Simulation summary

Formula	Symmetry	Case	Theory	Result	lab value
Ti2Te3	R-3, no. 148	neutral Ti monovacancy (8-fold site), 30-atom cell	hybrid DFT (HSE06)	electronic DOS in a window of about ±0.4 eV centered on the Fermi energy 0.493 states/eV per atom	-
Al2BP2As	P3m1, no. 156	-	DFT (r2SCAN)	average volume per atom 18.4 Å^3/atom	-
Pt4Pd3	Immm, no. 71	neutral Pd monovacancy (next to 6 Pd and 6 Pt), 35-atom cell	hybrid DFT (HSE06)	electronic DOS in a window of about ±0.4 eV centered on the Fermi energy 1.179 states/eV per atom	-
HfCoSi	Pnma, no. 62	Mo-on-Co substitution, 1 in 8	r2SCAN+rVV10	energy of substitution 1.34 eV	-
CaCdI4	C2/m, no. 12	2D slab, 1 layer	rVV10	valence band maximum below the vacuum level 6.62 eV	-
VIrCoGa	F-43m	Au substituting for Co, 1 in 8	DFT (r2SCAN)	electronic DOS in a window of about ±0.4 eV centered on the Fermi energy 0.487 states/eV per atom; spin polarization near EF 61.88 %; M_tot per cell 17.56 μB; maximum local spin moment 1.698 μB	-
wolframite-type MgMoO4	P2/c, no. 13	-	DFT (r2SCAN)	average volume per atom 10.9 Å^3/atom	MgMoO4 (C2/m): volume 13.23 Å³/atom (293 K, diffraction)
HfPtGa	P-62c, no. 190	-	DFT (r2SCAN)	electronic DOS in a window of about ±0.4 eV centered on the Fermi energy 0.291 states/eV per atom	-
Sr2Pt3GaSi4	C222, no. 21	-	DFT (r2SCAN)	cell parameter a 6.032 angstrom; cell length b 6.052 angstrom; lattice constant c 10.14 angstrom	-
Ta5W3	P4/mmm, no. 123	(110) surface plane, 11.4 Å film	DFT (r2SCAN)	surface energy per unit area 2.90 J m-2	-
3R-AgAlO2	-	(10-10) surface plane, 5.8 Å film	DFT (r2SCAN)	mean nearest-neighbor separation 1.888 angstrom; distance between the top and bottom atomic planes of the slab 5.050 angstrom; shortest interatomic distance d_min 1.791 angstrom	-
OsBiSe	P21/c	(010) surface, 6.4 Å film	HISS	EA 4.31 eV	-